DFT results

* Cl6Rb2Zr (#148): GGA-PBEsol volume 28.8 Å³ per atom [experiment: Cl6Rb2Zr (Fm-3m): volume = 29.29 Å³/atom (diffraction)]
* S2Sb2Te (#166), +0.75% (0001) biaxial strain: PBEsol+D3 volume 25.4 Å³ per atom
* BaGaPtSr (#160): DFT-LDA (remark: doubtful: it relaxed to a cell whose proportions differ from the given one's by over 8%) volume 32.1 Å³ per atom
* Sc3CuIn3Si2 (P-62m): PET-OMAD-S (machine-learned potential) volume 18.7 Å³ per atom
* BeLiP (#129), uniaxial strain ∥ [001]: -0.75%: GGA-PBEsol volume 12.7 Å³ per atom [experiment: unstrained BeLiP (P4/nmm): volume = 13.15 Å³/atom (diffraction)]
* LiScAuIn (F-43m): GGA-PBEsol volume 17.5 Å³ per atom
* Cl5Cs2GeI (#107), -0.75% (110) biaxial strain: r2SCAN meta-GGA volume 33.0 Å³ per atom
* Cu3Ni (#47): PET-OMAD-S (machine-learned potential) volume 11.0 Å³ per atom
* Al3NP2 (#156): optB88-vdW volume 17.5 Å³ per atom
* CuAu-ordered CuInS2: BEEF-vdW volume 22.3 Å³ per atom [experiment: CuInS2 (I-42d): volume = 21.04 Å³/atom (diffraction)]
* Rb4SeTe (#166), -3.6% (11-20) biaxial strain: PET-OMat-S+D3(BJ) (machine-learned potential) volume 44.6 Å³ per atom
* InNbRu2 (#139): r2SCAN+SOC volume 15.9 Å³ per atom
* CuAl2-type NiZr2: EAM (force field) volume 17.8 Å³ per atom [experiment: volume = 18.32 Å³/atom (diffraction)]
* MgAu2O4 (I41/a): optPBE-vdW volume 12.2 Å³ per atom
* KRb3Pd2H4 (Amm2), -0.8% uniaxial strain along [010]: GGA-PBEsol volume 22.1 Å³ per atom
* cubic BaFeO3: r2SCAN+rVV10 volume 12.1 Å³ per atom [experiment: BaFeO3 (R3m): volume = 13.08 Å³/atom (293 K, diffraction)]
* beta-GaS (#194), uniaxial strain ∥ [0001]: +1.5%: vdW-DF-C09 volume 21.7 Å³ per atom [experiment: unstrained GaS (P63/mmc): volume = 21.57 Å³/atom (diffraction)]
* CoCrGe (#194): r2SCAN meta-GGA volume 12.6 Å³ per atom [experiment: volume = 12.43 Å³/atom (300 K, diffraction)]
* HfW (#11): GGA-PBEsol volume 18.0 Å³ per atom
* CsFI (#139): HSE06 hybrid DFT volume 35.3 Å³ per atom
* CHfN3Ti3 (#221): r2SCAN meta-GGA volume 10.2 Å³ per atom
* O8V2Zn3 (#2), under 5 GPa: GGA-PBEsol volume 11.4 Å³ per atom
* Ca2F2Se (#139): PBEsol+D4+SOC volume 16.9 Å³ per atom
* CsH2RbTe2 (#6): r2SCAN+SOC volume 37.9 Å³ per atom
* Cl4Cs2Yb (#139), +0.75% (001) biaxial strain: GGA-PBEsol volume 34.1 Å³ per atom
* Co2PbZn (#71): r2SCAN meta-GGA volume 14.1 Å³ per atom
* Cs2O6RuSr (#225): PET-OMat-S (machine-learned potential) volume 17.3 Å³ per atom
* MoPt2Cu (Pmmm): HSE06 hybrid DFT volume 14.3 Å³ per atom
* CuHg2GaTe2S2 (P1): r2SCAN meta-GGA volume 26.2 Å³ per atom
* TaTiW2 (#6): EAM (force field) volume 16.8 Å³ per atom
* AlLaZn (#12): GGA-PBEsol volume 22.4 Å³ per atom
* HfPdTi (#129): HISS+SOC volume 17.6 Å³ per atom